## rutile SnO<sub>2</sub> in P4<sub>2</sub>/mnm
hybrid DFT (HSE06) results
theoretical minimum direct band gap: 2.337 eV
measured: band gap 3.5 eV (n-type electrode)

## ordered GaP<sub>0.25</sub>As<sub>0.25</sub>Sb<sub>0.5</sub> in P3m1
DFT (PBEsol) results
average volume per atom: 24.9 Å3/atom

## CrPbO<sub>4</sub> in Cmmm
DFT (PBEsol) results
magnetic moment per atom: 0.33 μB/atom

## RbCdF<sub>3</sub> in Pm-3m, in the unit cell of RbMnF<sub>3</sub>
HSEsol results
theoretical band-gap energy: 5.17 eV

## PrAs in Fm-3m
WC results
density of states N(E) averaged over approximately E<sub>F</sub> ± 0.2 eV: 6.160 states/eV per atom
mean Fermi velocity ⟨v<sub>F</sub>⟩: 0.349 10⁵ m/s
spin polarisation near the Fermi level: 98.34 %
largest local spin magnetic moment μ<sub>spin</sub>: 1.914 Bohr magnetons

## ordered In<sub>0.5</sub>Ga<sub>0.5</sub>Sb in P3m1
PET-OMAD-S (machine-learned potential) results
average volume per atom: 31.5 Å3/atom

## ordered Ge<sub>0.75</sub>Si<sub>0.25</sub> in P-3m1, -0.8% [0001] uniaxial strain
Tersoff (force field) results
energy difference ΔE with respect to the unstrained lattice: 0.704 meV/atom
tension-positive uniaxial stress: -1.286 GPa

## TlGaSSe in R3m
SevenNet-l3i5 (machine-learned potential) results
formation energy from the elements: -0.46 eV/atom

## PtNiGeSi in Pm
DFT (PBE) results
formation energy from the elements: -0.45 eV/atom

## YGa<sub>2</sub> in P6/mmm
DFT (r2SCAN) results
remark: doubtful: two programs disagree under PBEsol
a-axis length: 4.172 angstrom
distance from gallium to the closest atom in its first coordination shell: 2.409 angstrom
maximum first-shell Ga–neighbour separation r<sub>max</sub>: 2.409 angstrom
measured: a = 4.197, c = 4.094 Å (polycrystal, powder X-ray diffraction)

## ordered CsSn<sub>2</sub>Cl<sub>2.5</sub>Br<sub>2.5</sub> in Cm, -2.4% [100] uniaxial strain
PET-OMAD-S (machine-learned potential) results
average volume per atom: 31.1 Å3/atom

## HfTi3S8 in Cm
r2SCAN+D3(BJ) results
electron band mass: 0.91 m_e

## ordered GaTe<sub>0.5</sub>Se<sub>0.5</sub> in R3m
PBE+D3(BJ) results
lowest zone-center optical phonon frequency (negative if imaginary): 50.50 cm⁻¹

## K<sub>2</sub>TeOF<sub>4</sub> in Cmcm
HSE06@PBE results
theoretical band-gap energy: 6.53 eV

## NbSI<sub>2</sub>, isolated sheet
DFT (PBEsol) results
remark: doubtful
theoretical minimum direct band gap: 0.479 eV

## CdSnZnO<sub>3</sub> in Pmm2
MACE-MPA-0 (machine-learned potential) results
remark: without LO-TO splitting
top zone-centre optical mode: 555 cm⁻¹